Simulation summary

A (114) slab of Ge2BP [No. 122] was studied in r2SCAN, where its surface energy equals 1.42 J/m^2. Within r2SCAN+rVV10, the V_Te× defect in Ag2MgGeTe4 [No. 121] is found to have a change in total supercell magnetisation on introducing a vacancy of 0.00 Bohr magnetons. Zr3N2 [No. 167] (spin-restricted) was studied in r2SCAN, where its formation energy from the elements equals -1.58 eV atom⁻¹. Y2Co2Ge2C [No. 12] was studied in r2SCAN, where its highest magnetic moment on any atom equals 0.71 Bohr magnetons, its spontaneous magnetization equals 0.00 T, its absolute DOS spin polarization at EF equals 0.00 % and its min(E_non-FM) − EFM equals -19 meV per magnetic atom. Within HSE06, NaCuTe [No. 129] is found to have a V/N of 22.9 Å3/atom. In the lab, NaCuTe (P4/nmm) shows a volume of 22.73 Å³/atom (diffraction). Within r2SCAN, a (0001) slab of Mn2Al5 [No. 194] is found to have a molecular N2 adsorption energy (DFT, r2SCAN) of -0.74 eV. strontium orthotitanate (Sr2TiO4) [No. 55] was studied in HSE06, where its magnetization M equals 0.00 μ_B/atom. GaAlCl4 [Pnna] was studied in r2SCAN+rVV10, where its bulk modulus K equals 16 GPa. Within r2SCAN, Ni6AlSi [No. 225] is found to have a highest magnetic moment on any atom of 0.25 Bohr magnetons, a spontaneous magnetization of 0.16 T, an absolute DOS spin polarization at EF of 67 % and a min(E_non-FM) − EFM of 9 meV per magnetic atom. Within r2SCAN+rVV10, Hg8Zn3CoSe12 [P1] is found to have a V/N of 26.4 Å3/atom. CaCo2P2 [No. 139] (spin-restricted) was studied in r2SCAN+rVV10, where its V/N equals 13.6 Å3/atom. Within r2SCAN, LuSn3 [No. 63] is found to have a magnetization M of 0.00 μ_B/atom. TiCoGa [No. 189] was studied in r2SCAN, where its D_calc equals 7.27 g/cm³, its ΔE vs. competing phases equals 47 meV per atom, its E_coh per atom equals 4.55 eV atom⁻¹ and its DOS at EF equals 0.51 per eV per atom. CdAlSbS [No. 160] was studied in r2SCAN+rVV10, without spin-orbit coupling, over all directions, where its CBM effective mass equals 0.18 m0. Within RPBE, a (110) slab of Ti2NbPd [No. 123] (slab: large) is found to have a hydrogen adsorption energy calculated with the RPBE functional of -1.00 eV, a nitrogen adsorption energy calculated with the RPBE functional of -3.06 eV and a RPBE adsorption energy difference E_ads(H) − E_ads(N) of 2.062 eV. Within r2SCAN+rVV10, BiCuTe2 [No. 156] is found to have a D_calc of 7.53 g/cm³, a ΔE vs. competing phases of 42 meV per atom and an E_coh per atom of 3.07 eV atom⁻¹.